First-principles data

Within PET-OMat-S (machine-learned potential), ordered MgAu2Se0.5S3.5 (P1, no. 1) is found to have a shear modulus (Hill average) of 25.54 GPa, a Young's modulus (Hill average) of 66.62 GPa, a highest zone-centre vibration of the computed cell of 355.9 cm⁻¹, an energy of mixing from MgAu2Se4 and MgAu2S4 in the I41/a structure of 1.036 meV/atom, a Poisson's ratio (Hill average) of 0.304 and a longitudinal speed of sound in a polycrystal of 3.682 km/s.
Within GLLB-SC, Sr2AlNbO6 (Fm-3m, no. 225) (-1% isotropic strain within the (001) plane) is found to have a calculated band gap of 5.41 eV.
Within HSE06, NaTlZnS2 (C2/m, no. 12) (lattice fixed to that of NaTlCdS2) is found to have a calculated band gap of 2.14 eV.
CdNbIr2 (P4/mmm, no. 123) was studied in PBEsol, where its elastic constant C13 equals 176.4 GPa, its elastic constant C33 equals 281.4 GPa, its elastic constant C44 equals 99.84 GPa, its Poisson's ratio (Hill average) equals 0.335, its longitudinal speed of sound in a polycrystal equals 4.448 km/s and its transverse speed of sound in a polycrystal equals 2.215 km/s.
Within PET-OMat-S (machine-learned potential), Pb5C3Ge2 (I-4m2, no. 119) is found to have a shear modulus (Hill average) of 16.36 GPa, a Young's modulus (Hill average) of 44.69 GPa, an elastic constant C11 of 80.50 GPa, an elastic constant C12 of 34.94 GPa, an elastic constant C13 of 52.75 GPa and an elastic constant C33 of 58.45 GPa.
Within RPA@r2SCAN, NiB (Pnma) is found to have an energy relative to the Cmcm structure of 6.18 meV/atom.
LiSr2BiO (P4/mmm, no. 123) was studied in SCAN, where its formation energy equals -1.71 eV/atom.
Au2In2BiSb (P-4m2) (+3% biaxial strain in the (001) plane, other dimensions held) was studied in PBEsol (remark: without LO-TO splitting), where its highest zone-center phonon equals 118 cm-1.
MgAu2Se4 (I41/a, no. 88) was studied in WC, where its formation energy equals -0.31 eV/atom.
Within LDA, CuPS (Pnma, no. 62) is found to have a formation energy of -0.35 eV/atom.
Within LDA, Zr3N4 (R-3m, no. 166) (+1.6% isotropic strain within the (0001) plane) is found to have a volume of 12.1 Å³/atom. In the lab, unstrained Zr3N4 (I-43d) shows a volume of 10.94 Å³/atom (diffraction).
Li2MgSnSe4 (P2/m, no. 10) was studied in HLE16 (remark: doubtful), where its hole mass (harmonic mean over directions) equals 0.851 m_e.
Within LDA, NbOsAs (F-43m) is found to have a calculated band gap of 0.15 eV.
Within r²SCAN, Rb2Sc2F4Br3Cl (I4mm, no. 107) (-4.5% isotropic strain within the (001) plane) is found to have a strain normal to the (001) plane of 2.495 %.
BaSrAg (I4mm) was studied in PBEsol, where its resistivity at 300 K equals 39.1 μΩ cm.
Within PBEsol+SOC, HfAu3S4 (P-43m, no. 215) (remark: doubtful: it includes the strain energy of another functional's geometry) is found to have a formation energy of -0.41 eV/atom.
Within PBEsol+D3, CsLiMgO2 (C2/m) (remark: doubtful: it includes the strain energy of another functional's geometry) is found to have a formation energy of -2.13 eV/atom.
Within TASK, BaGaPO (P3m1) (remark: doubtful) is found to have an electron effective mass of 0.30 m_e.
Within HSE06, Cs2SCl6 (Fm-3m) is found to have a calculated band gap of 3.06 eV.
Within r²SCAN, MgCu2SnSe3Te (Cm) is found to have a volume of 25.4 Å³/atom.
Within PBEsol, ordered RaMg2Se2.5S0.5 (C2, no. 5) is found to have a longitudinal speed of sound in a polycrystal of 4.035 km/s, a transverse speed of sound in a polycrystal of 2.262 km/s and an elastic Debye temperature of 253.0 K.
Within SevenNet-l3i5 (machine-learned potential), La6BiAsO12 (R-3, no. 148) is found to have a bulk modulus of 104 GPa.
WPt (P-1, no. 2) was studied in LDA (remark: doubtful: it includes the strain energy of another functional's geometry), where its formation energy equals -0.20 eV/atom.
Within LDA, ordered NbGe0.75Sn0.25 (Pm, no. 6) is found to have a formation energy of -0.01 eV/atom.
ordered BaHf0.5Zr0.5SiO5 (P-1, no. 2) was studied in r²SCAN, where its static dielectric constant equals 14.7.
Within PBEsol, ZnIn2Se4 (P-42m, no. 111) is found to have a volume of 26.5 Å³/atom. Experiment gives ZnIn2Se4 (I-4) a volume of 26.60 Å³/atom (diffraction).
SiGe (P-6m2) (+1% biaxial strain in the (0001) plane, other dimensions held) was studied in HSE06, where its calculated band gap equals 0.98 eV. When Si0.5Ge0.5 (alloy, amorphous) is measured, the optical gap is 1.43 eV (film, hydrogenated a-Si,Ge:H, about 50 at.% Ge, magnetron sputtered, Tauc plot).
Within PBEsol, LiYTe2 (I41/amd, no. 141) is found to have a volume of 27.7 Å³/atom.
Within PBEsol, BeO (P42/mnm, no. 136) (+2.4% biaxial (100) strain at constant perpendicular cell length) is found to have an energy relative to the unstrained cell of 12.04 meV/atom and a mean in-plane stress, positive in tension of 11.20 GPa.
ordered In0.5Ga0.25Al0.25P (Cm, no. 8) was studied in r2SCAN+D4, where its volume equals 22.8 Å³/atom.
Within MACE-MPA-0 (machine-learned potential), Mg2Hg3OTe4 (R3m, no. 160) is found to have a formation energy of -0.41 eV/atom.
InGa2AlAs4 (R3m) was studied in MGGAC, where its calculated band gap equals 1.62 eV.